Simulation summary

When K2CdGeTe4 [I-4] is calculated with DFT-PBEsol (remark: doubtful: the cell is unstable against strain in DFT), the elastic stiffness c11 is 38.66 GPa, the elastic stiffness c12 is 16.34 GPa, the elastic stiffness c13 is 12.94 GPa, the elastic stiffness c33 is 15.83 GPa and the elastic stiffness c44 is 5.98 GPa.

When PbZn4Se2Te3 [R3m] is calculated with PET-MAD-S 1.6+D3(BJ) (machine-learned potential), the ΔHf is -0.56 eV/atom.

When In2SrSe4 [I422] is calculated with BEEF-vdW, the CBM effective mass is 0.22 m0.

When Rb2CuAuC4 [Pmmm] (at 1 GPa) is calculated with evGW@r²SCAN, the calculated minimum direct band gap is 3.604 eV.

When ordered Hf0.5Zr0.5Au [Pmmm] is calculated with DFT-HSE06, the D(E) averaged from about 0.2 eV below to about 0.2 eV above EF is 0.773 states/eV per atom and the ⟨vF⟩ is 5.868 10⁵ m/s.

When FeVO3 [R3c] is calculated with DFT-PBEsol (remark: doubtful), the VRH Poisson's ratio is 0.387, the aggregate compressional wave velocity VP is 7.402 km s⁻¹, the speed of sound (shear waves, polycrystal) is 3.184 km s⁻¹ and the elastic Debye temperature θD is 503.2 K.

When AlIr2DyCa [C2] is calculated with DFT-PBEsol, the net magnetization is 0.97 μ_B/atom.

When CuMgNaF6 [P312] is calculated with DFT-PBEsol, the frequency of the lowest Γ-point optical mode (negative values denote imaginary frequencies) is 126.5 cm-1.

We ran WC on orthorhombic WP (biaxially strained by +3% in the (001) plane) and found that its D(E) averaged from about 0.2 eV below to about 0.2 eV above EF is 0.471 states/eV per atom.

Experimentally, unstrained Ta2Se (P4/nmm) has a volume of 18.67 Å³/atom (diffraction). We ran SCAN+rVV10 on Ta2Se [P4/nmm] (+2% biaxial strain in the (001) plane) and found that its V/N is 19.3 Å³ per atom.

When In2SSe2 [I41md] is calculated with DFT-r2SCAN, the V/N is 34.0 Å³ per atom.

We ran DFT-PBEsol on CdPb3Se4 [C2/m] (biaxially strained by -0.75% in the (010) plane) and found that its ΔE vs. the undeformed cell is 0.862 meV/atom and its ⟨σ∥⟩ (tension positive) is -0.693 GPa.

When Al2InScN4 [P-4m2] is calculated with PET-MAD-S 1.6 (machine-learned potential), the compression modulus is 171 GPa.

When Au2Ti [I4/mmm] (biaxially strained by +2.4% in the (100) plane) is calculated with mBEEF, the D(E) averaged from about 0.2 eV below to about 0.2 eV above EF is 0.441 states/eV per atom, the ⟨vF⟩ is 3.472 10⁵ m/s, the spin polarization ratio near the Fermi energy is 41.04 % and the maximum spin magnetic moment on a single atom is 0.500 Bohr magnetons.

We ran r²SCAN+SOC on CuTiHf [I4mm] and found that its V/N is 16.8 Å³ per atom.

When RhRu3 [Pm-3m] is calculated with DFT-r2SCAN, the aggregate compressional wave velocity VP is 6.967 km s⁻¹, the speed of sound (shear waves, polycrystal) is 4.094 km s⁻¹ and the elastic Debye temperature θD is 565.8 K.

We ran r²SCAN+rVV10 on InCdTi10 [C2/m] ([100] axis strained uniaxially by -2%) and found that its V/N is 17.5 Å³ per atom.

When MnKSe2 [I-4m2] is calculated with vdW-DF-cx, the calculated band gap is 0.00 eV.

We ran PBEsol+SOC on AlCoSi [P4/nmm] and found that its D(E) averaged from about 0.4 eV below to about 0.4 eV above EF is 0.519 states/eV per atom.

We ran DFT-r2SCAN on AuRhO2 [R-3m] (remark: doubtful: two programs disagree under PBEsol; without LO-TO splitting) and found that its highest optical phonon frequency at Γ is 646 cm-1.

We ran DFT-PBEsol on Pb3PO4F3 [P1] and found that its G_VRH is 10.38 GPa, its Young's modulus (Voigt–Reuss–Hill average) is 25.97 GPa, its VRH Poisson's ratio is 0.251, its aggregate compressional wave velocity VP is 2.226 km s⁻¹ and its speed of sound (shear waves, polycrystal) is 1.284 km s⁻¹.

We ran DFT-r2SCAN on InGa5Sb6 [P31m] (remark: without LO-TO splitting) and found that its highest optical phonon frequency at Γ is 223 cm-1.

When Cu2ZnHfSe4 [I-42m] is calculated with B3PW91, the V/N is 23.5 Å³ per atom.

When CdLi2I4 [P-42m] is calculated with PET-OMat-S (machine-learned potential) (remark: without LO-TO splitting), the highest optical phonon frequency at Γ is 280 cm-1.

When AlB2-type YSi2 ([1-100] axis strained uniaxially by +1.2%) is calculated with DFT-r2SCAN (remark: without LO-TO splitting), the highest optical phonon frequency at Γ is 426 cm-1.

We ran vdW-DF3-opt1 on NaGeP [P3m1] and found that its V/N is 21.5 Å³ per atom.

When CsCl-type PdMn is calculated with r²SCAN+SOC (remark: not the ground state), the net magnetization is 2.29 μ_B/atom.

When TaNi [P4/nmm] (+1.5% biaxial strain in the (001) plane, other dimensions held) is calculated with DFT-r2SCAN, the average nearest-neighbour interatomic distance is 2.595 Å, the min. Ni–1NN distance is 2.595 Å and the maximum distance from Ni to its first-shell neighbors is 2.645 Å.

In experiments on unstrained NiSi2 (Fm-3m), the plasma energy is 4.6 eV (Drude fit to optical constants). In experiments on unstrained NiSi2 (Fm-3m), the plasma energy is 4.6 eV. When NiSi2 [Fm-3m] (+3.6% biaxial strain in the (111) plane, other dimensions held) is calculated with GAM, the D(E) averaged from about 0.2 eV below to about 0.2 eV above EF is 0.318 states/eV per atom, the ⟨vF⟩ is 6.704 10⁵ m/s, the direction-averaged Drude plasma frequency is 5.648 eV, the intraband plasma frequency ωp (E ∥ ab) is 5.730 eV, the Drude plasma energy ħω_p along the c axis is 5.478 eV and the ρ0λ averaged over transport directions is 12.23 10⁻¹⁶ Ω m².

When AgLiBa2P2 [C2/m] is calculated with MACE-MPA-0 (machine-learned potential), the V/N is 25.9 Å³ per atom.

We ran DFT (LDA) on Be5HgCdS7 [R3m] (remark: doubtful: it includes the strain energy of another functional's geometry) and found that its ΔHf is -0.86 eV/atom.

When PtBe5 [F-43m] (biaxially strained by -2.4% in the (001) plane) is calculated with AM05, the ΔE vs. the undeformed cell is 15.20 meV/atom and the ⟨σ∥⟩ (tension positive) is -12.11 GPa.